[r2SCAN] orthorhombic GeNbSiTi (No. 47): N(E) within ~0.2 eV of EF = 0.450 states/eV per atom
[PBE] D022 GaMn3, +1% uniaxial strain parallel to [100]: N(E) within ~0.2 eV of EF = 0.721 states/eV per atom, Fermi velocity averaged over the Fermi surface = 3.133 10⁵ m/s, spin polarization ratio near the Fermi energy = -51.93 %, maximum local spin moment = 3.171 Bohr magnetons [expt.: unstrained GaMn3 (I4/mmm): ordered moment 2 μB (powder, for Mn, neutron diffraction)]
[PBEsol] orthorhombic Ag4Pd (No. 68), same cell size and shape as Ag4In: N(E) within ~0.2 eV of EF = 0.316 states/eV per atom
[WC] MoReS4, two-dimensional (2D) nanosheet, +1.6% in-plane biaxial strain: N(E) within ~0.2 eV of EF = 0.586 states/eV per atom
[PBEsol] tetragonal B3P4Sb (No. 115): N(E) within ~0.2 eV of EF = 0.195 states/eV per atom
[r²SCAN+rVV10] cubic AgCuPdSn (No. 216): N(E) within ~0.2 eV of EF = 0.300 states/eV per atom, Fermi velocity averaged over the Fermi surface = 11.19 10⁵ m/s, elastic constant C11 = 133.8 GPa, elastic constant C12 = 136.4 GPa, elastic constant C44 = 62.00 GPa
[PBEsol] orthorhombic ordered Ba0.5Ca0.5NbO3 (No. 38) (remark: doubtful): N(E) within ~0.2 eV of EF = 0.248 states/eV per atom
[PBEsol] orthorhombic GeSi3Sn2 (No. 44): N(E) within ~0.2 eV of EF = 0.080 states/eV per atom